Within PET-MAD-S 1.6 (machine-learned potential), Ba4Sn2SiGe9 [Cm] is found to have a volume of 26 Å³ per atom.
Within GGA-PBEsol, Zr2O [P4_2/mnm] is found to have a volume of 16 Å³ per atom.
Within r²SCAN, TbVO4 [I41/amd] is found to have a volume of 13 Å³ per atom. Measurements on it find a volume of 13.44 Å³/atom (diffraction).
Within GGA-PBEsol, Sr2Ag2ZrSe3S2 [C2/m] is found to have a volume of 23 Å³ per atom.
Within SevenNet-0 (machine-learned potential), WCo [P6_3/mmc] is found to have a volume of 13 Å³ per atom.
Within GGA-PBEsol, Hf4Al2S [P-1] is found to have a volume of 19 Å³ per atom.
CsTl2NbTe4 [I-42m] was studied in HSE, where its volume equals 41 Å³ per atom.
Within GGA-PBEsol, Fe4GaAl3 [Pmmm] is found to have a volume of 12 Å³ per atom.